First-principles data

β-Sn [No. 141], at 3 GPa / PET-MAD-S 1.6 (machine-learned potential) (remark: without LO-TO splitting) / highest zone-center phonon: 132 cm⁻¹; vs experiment: Sn (β-Sn, I41/amd) at ambient pressure: highest zone-centre phonon 132.5 cm⁻¹ (Γ5 mode, neutron scattering)
Ti$_2$CuAl [No. 25], on the lattice of Ru2CuAl / PBE / density of states within about 0.2 eV of the Fermi level: 1.170 states/eV per atom / mean Fermi velocity: 2.277 10⁵ m/s
α-Ti [No. 194], -0.8% biaxial strain in the (0001) plane / WC / lowest optical phonon at the zone centre (negative if imaginary): 120.3 cm⁻¹
NiAs-type SnCu, -2.4% biaxial strain in the (0001) plane / PBE / volume: 19.2 Å³ per atom; vs experiment: unstrained SnCu (P63/mmc): volume 19.33 Å³/atom (diffraction)